When HgP2Rb4 (space group R-3m, No. 166) is calculated with GAM, the energy of formation is -0.14 eV/atom.
We ran LDA on AgSr2Zn (space group P4/mmm, No. 123) (remark: doubtful) and found that its mean Fermi velocity is 4.693 10⁵ m/s.
We ran LDA on Ag2InTa (space group P4mm, No. 99) (using the ZrAg2In cell parameters) and found that its density of states within about 0.2 eV of the Fermi level is 0.460 states/eV per atom and its mean Fermi velocity is 5.651 10⁵ m/s.
We ran revTPSS on omega-phase niobium and found that its density of states within about 0.2 eV of the Fermi level is 0.994 states/eV per atom and its mean Fermi velocity is 4.500 10⁵ m/s.
We ran GGA-PBEsol on CsMgSb3Zn3 (space group Pmm2, No. 25) (remark: without LO-TO splitting) and found that its top optical phonon is 258 cm-1.
When Pb2SnSrTe4 (space group P2/m, No. 10) (using the CaPb2SnTe4 cell parameters) is calculated with GGA-PBEsol (remark: without LO-TO splitting), the top optical phonon is 141 cm-1.
We ran GGA-PBEsol on MgIr4Zn2Ga (space group P4/mmm) and found that its volume is 13.7 Å³/atom.
We ran GGA-PBEsol on BaCoCu2O4 (space group P4/mmm, No. 123) (using the SrCoCu2O4 cell parameters) and found that its lowest optical phonon at the zone centre (negative if imaginary) is 106.4 cm⁻¹.
We ran WC on PtTe2Ti6 (space group P-62m, No. 189) and found that its density of states within about 0.2 eV of the Fermi level is 0.735 states/eV per atom.
We ran LDA on ordered Ga0.6Al0.4Bi (space group I-4m2, No. 119) and found that its volume is 30.7 Å³/atom.
We ran SCAN+rVV10 on ordered Sr0.5Ca1.5Zn (space group P4/mmm, No. 123) and found that its density of states within about 0.2 eV of the Fermi level is 0.794 states/eV per atom.
We ran HSE on Na2PbSnCl6 (space group R3) and found that its calculated band gap is 4.18 eV.
When Ga4SrY (space group F-43m, No. 216) is calculated with HSE, the calculated band gap is 0.00 eV.
We ran r2SCAN-L on ordered MgTe0.5Se0.5 (space group P4/mmm, No. 123) and found that its calculated band gap is 1.17 eV.
We ran r²SCAN on VSe (space group P63/mmc) (-0.8% biaxial strain in the (0001) plane) (remark: not the ground state) and found that its volume is 19.1 Å³/atom. When unstrained VSe (P63/mmc) is measured, the volume is 16.59 Å³/atom (diffraction).
When Br5Cs2MoO (space group I4mm, No. 107) (using the Cs2MoOCl5 cell parameters) is calculated with HSE, the net moment is 0.11 μB/atom.
When AuCsPbTe2 (space group Cmme, No. 67) is calculated with vdW-DF3-opt2, the energy of formation is -0.48 eV/atom.
We ran r²SCAN on barium hexafluorosilicate (space group Fm-3m, No. 225) and found that its mean electron mass is 0.63 m_e.
We ran r²SCAN on B3N2P (space group I-4m2, No. 119) (uniaxial strain ε = -0.8% along [110]) and found that its energy relative to the unstrained cell is 0.871 meV/atom and its uniaxial stress, positive in tension is -4.184 GPa.
When FePt2Zn (space group P4/mmm, No. 123) is calculated with SOGGA, the volume is 13.6 Å³/atom.
We ran PET-OMat-S (machine-learned potential) on ordered Ti2Ge0.5Si0.5 (space group I422, No. 97) and found that its volume is 16.0 Å³/atom.
When AuCoO2 (space group R-3m) is calculated with GGA-PBEsol, the volume is 10.8 Å³/atom.
We ran GGA-PBEsol on BeHg3Te4 (space group P-4m2, No. 115) and found that its lowest optical phonon at the zone centre (negative if imaginary) is 17.77 cm⁻¹.
We ran MACE-MPA-0 (machine-learned potential) on Ga2PAs (space group Pmc21) and found that its highest zone-centre vibration of the computed cell is 340.2 cm⁻¹.